DFT results

- Hf₂VSe₂S₄ (C2/m, #12): r2SCAN+rVV10 spin polarization near the Fermi level 73.61 %, largest atomic spin magnetic moment 1.280 Bohr magnetons, mixing energy relative to VHf₂Se₆ and VHf₂S₆ in the P3̄1m structure 1.505 meV per atom
- Co₄TaZr (F4̄3m, #216): GGA-PBEsol spin polarization near the Fermi level -12.02 %, largest atomic spin magnetic moment 0.331 Bohr magnetons
- ZnCo₂Zr₃ (P4/mmm, #123), neutral antisite Co on the Zr sublattice (next to 8 Co and 6 Zr), supercell of 24 atoms: r²SCAN spin polarization near the Fermi level 38.84 %, largest atomic spin magnetic moment 2.156 Bohr magnetons
- Al₂AgMn(110) surface (P4/mmm, #123), slab thickness = 7.9 Å: r²SCAN (remark: doubtful) spin polarization near the Fermi level -32.23 %
- layered perovskite RuSr₂O₄, Fe dopant on a Ru site, 1 out of 5: r²SCAN (remark: doubtful: the average over energy may be far from the value at the Fermi level itself, and can even change the other way) spin polarization near the Fermi level -90.00 %
- In₂Co(100) surface (Fddd, #70), slab thickness = 7.7 Å: HSE (remark: doubtful) spin polarization near the Fermi level 10.14 %
- Ni₂Pt(001) surface (I4₁/amd, #141), slab thickness = 5.5 Å: HSE (remark: doubtful) spin polarization near the Fermi level -28.73 %
- Co2NiCu (P3m1), (11-20) surface, 3.7 Å film: r²SCAN (remark: doubtful) spin polarization near the Fermi level -59.60 %
- Al₅CuCo(112̄0) surface (R3m, #160), slab thickness = 4.2 Å: r²SCAN (remark: doubtful) spin polarization near the Fermi level -12.42 %
- Pd₃Pt₂Fe₄(100) surface (C2/m, #12), slab thickness = 12.0 Å: GGA-PBEsol (remark: doubtful) spin polarization near the Fermi level -61.64 %
- Mn₂TaGe (P4/mmm, #123): r²SCAN (remark: doubtful: the average over energy may be far from the value at the Fermi level itself, and can even change the other way) spin polarization near the Fermi level -75.00 %
- Al₂Co₃Ti₂ (R3m, #160): r²SCAN (remark: doubtful: two programs disagree under PBEsol) spin polarization near the Fermi level -8.06 %
- Ag2NiGaF8 (Cmmm), (010) surface, 3.7 Å film: r²SCAN (remark: doubtful) spin polarization near the Fermi level 50.83 %
- Mn₂Sc₂CSi₂ (I4/mmm, #139), neutral native Sc interstitial, supercell of 35 atoms: r²SCAN spin polarization near the Fermi level 3.90 %
- AgSc₃Mg₄ (P4/mmm, #123), Ti dopant on a Sc site (14-fold site), 1 out of 12: HSE spin polarization near the Fermi level 7.79 %, total spin moment per cell 2.019 Bohr magnetons, largest atomic spin magnetic moment 1.820 Bohr magnetons
- D03 Fe3Ga (Fm-3m): r²SCAN spin polarization near the Fermi level -55.61 %, largest atomic spin magnetic moment 2.719 Bohr magnetons; vs lab value: ordered moment = 2.5 μB (for Fe)
- Ni₇Fe₂Y₂La (C2, #5): GGA-PBEsol spin polarization near the Fermi level -41.13 %, largest atomic spin magnetic moment 2.259 Bohr magnetons, mixing energy relative to LaY₂Ni₉ and LaY₂Fe₉ in the R3̄m structure 20.14 meV per atom
- ZnCu₃Ni₄(100) surface (I4/mmm, #139), slab thickness = 4.0 Å: HISS spin polarization near the Fermi level -12.68 %, largest atomic spin magnetic moment 0.969 Bohr magnetons
- CePd2Al3 (P6/mmm): GGA-PBEsol spin polarization near the Fermi level 24.49 %, largest atomic spin magnetic moment 0.296 Bohr magnetons; vs lab value: ordered moment = 0.38 μB (for Ce, neutron diffraction)
- Ga₃MnY₂(101̄0) surface (P6₃/mmc, #194), slab thickness = 4.8 Å: GGA-PBEsol spin polarization near the Fermi level 2.06 %, largest atomic spin magnetic moment 3.233 Bohr magnetons
- MoNb₂Se₄Te₂ (P3m1, #156), Ta dopant on a Nb site (site 2 of 2), 12.5% Ta doping: r2SCAN+rVV10 (remark: doubtful: a missing or small moment may come from starting with too little spin, or none) spin polarization near the Fermi level -3.06 %, total spin moment per cell 0.724 Bohr magnetons, largest atomic spin magnetic moment 0.140 Bohr magnetons
- NbSnS2Se2 (P-3m1), V substituting for Sn, 1 in 4: rVV10 (remark: doubtful) spin polarization near the Fermi level 25.71 %, total spin moment per cell 1.775 Bohr magnetons
- CmPd₃ (Pm3̄m, #221), neutral Pd dopant on a Cm site, supercell of 32 atoms: GGA-PBEsol spin polarization near the Fermi level 0.13 %, total spin moment per cell 7.454 Bohr magnetons, largest atomic spin magnetic moment 6.609 Bohr magnetons
- Sc2TiZn6 (P6/mmm), (10-10) surface, 6.4 Å film: r²SCAN (remark: doubtful) spin polarization near the Fermi level -28.68 %
- NiRh₇ (Fm3̄m, #225): LDA (remark: doubtful: the smearing may have much effect on the result) spin polarization near the Fermi level -0.17 %, largest atomic spin magnetic moment 0.109 Bohr magnetons
- TbB₆ (Pm3̄m, #221): GGA-PBEsol spin polarization near the Fermi level -93.79 %, largest atomic spin magnetic moment 5.651 Bohr magnetons
- WTiCrN₃ (P3m1, #156), neutral antisite Cr on the W sublattice, supercell of 24 atoms: r²SCAN (remark: doubtful) spin polarization near the Fermi level 34.69 %, largest atomic spin magnetic moment 2.336 Bohr magnetons
- VScF₆ (Fm3̄m, #225), neutral antisite vanadium on the Sc sublattice, supercell of 32 atoms: r2SCAN+rVV10 (remark: doubtful: the run may have ended in a false, metastable or unconverged electronic or spin state) spin polarization near the Fermi level 100 %
- NbVO₄ (I4̄m2, #119), N dopant on an O site (next to 1 Nb and 2 V), 1 out of 20: r2SCAN+D3(BJ)-ATM spin polarization near the Fermi level 75.63 %, total spin moment per cell 6.553 Bohr magnetons, largest atomic spin magnetic moment 1.612 Bohr magnetons
- VTiZr₃N₅(010) surface (Imm2, #44), slab thickness = 8.9 Å: r²SCAN (remark: not the ground state; doubtful) spin polarization near the Fermi level -4.53 %
- Sr2NiZn2P3 (P63/mmc), Ba substituting for Sr, 1 in 12: r2SCAN+rVV10 (remark: doubtful) spin polarization near the Fermi level -22.37 %, total spin moment per cell 1.807 Bohr magnetons
- ZnCo₃(110) surface (P4/mmm, #123), slab thickness = 3.6 Å: SOGGA (remark: doubtful) spin polarization near the Fermi level -70.50 %